Computed values

With r2SCAN, we obtain for Tl2Cu2O3 in C2/m a formation energy of -0.67 eV per atom.

With HSE06, we obtain for AgCu2I3 in Cmme, #67 a calculated least direct gap of 2.59 eV.

Calculations on Cu4S5W in F-43m, #216 with r²SCANh yield a calculated least direct gap of 1.33 eV, a density of 4.16 g/cm³ and an energy above competing phases of 144 meV/atom.

With r2SCAN, we obtain for Br2CCd2N2 in C2/m, #12 a volume of 20.7 Å³ per atom.

In experiments on GeTe (R3m), the density is 6.14 g/cm³. Calculations on α-GeTe in R3m with r²SCANh yield a calculated least direct gap of 1.20 eV and a density of 5.92 g/cm³.

Calculations on Ca2O4Th in Pbam, #55 with r²SCAN+rVV10 yield a magnetic moment of 0.00 μB per atom.

When ZrO2 (Fm-3m) is measured, the Young's modulus is 200 GPa (cubic, ceramic, 293 K). When ZrO2 (monoclinic, P21/c) is measured, the shear modulus is 97 GPa (polycrystal, extrapolated to zero porosity). With PBE, we obtain for cubic zirconia in Fm-3m, #225 a shear modulus of 104 GPa and a Young's modulus of 272 GPa.

Calculations on Ag2Ba2O2Se2Zn in Cmce, #64 with r²SCAN+rVV10 yield a density of 6.84 g/cm³, an energy above competing phases of 9 meV/atom and a cohesive energy of 4.26 eV/atom.

Measurements on LaNbO4 (C2/c) find a volume of 13.95 Å³/atom (diffraction). With r²SCAN+rVV10, we obtain for lanthanum niobate in I4_1/amd, #141 a volume of 16.4 Å³ per atom.

With r2SCAN, we obtain for CLu3Sn in Pm-3m, #221 a shear modulus of 77.5 GPa and a Young's modulus of 184 GPa.

With PBE, we obtain for B4IrNb4 in C2/m, #12 a magnetic moment of 0.00 μB per atom.

Calculations on Co2F6Na in P1, #1 with r²SCAN+U yield a largest atomic moment of 3.11 μB, a magnetisation of 0.10 T and a lead of parallel spins over the best other order of -88 meV per magnetic atom.

Calculations on B6LiS3 in C2/m, #12 with PBE yield a volume of 11.5 Å³ per atom.

With r2SCAN, we obtain for Au2CdGd2 in P4/mbm, #127 a bulk modulus of 82 GPa.

Calculations on BEuGaS4 in I222, #23 with r2SCAN yield a largest atomic moment of 6.87 μB, a magnetisation of 0.55 T and a lead of parallel spins over the best other order of 1 meV per magnetic atom.

Calculations on F22HgMo4Na11 in P-1, #2 with r²SCAN+U yield a formation energy of -2.79 eV per atom.